crystal	symmetry	case	functional	volume [Å³ per atom]	experiment
Zn8SnSiGe2	I4/mmm	-	DFT-r2SCAN	18.2	-
matlockite-type BaFI	P4/nmm	-	PET-MAD-S 1.6 (machine-learned potential)	29.3	volume = 28.74 Å³/atom (diffraction)
Ge1 O6 Si2	C222, #21	at a pressure of 3 GPa	DFT-r2SCAN	14.3	-
Au5 Ba1	P6/mmm, #191	-	DFT-PBE	22.8	volume = 21.23 Å³/atom (diffraction)
C1 Pb1 Si1 Sn1	P3m1, #156	-	DFT-PBE	22.6	-
anti-CdI2-type Ag2O	-	+4.5% equibiaxial strain in (0001)	DFT (LDA)	13.8	unstrained Ag2O (Pn-3m): volume = 17.50 Å³/atom (diffraction)
Mo1 S2 Se2 W1	P3m1, #156	-0.5% equibiaxial strain in (0001)	GFN1-xTB (tight binding)	18.0	-
Li1 Pd3	Pm-3m, #221	-	PET-OMAD-S (machine-learned potential)	13.9	-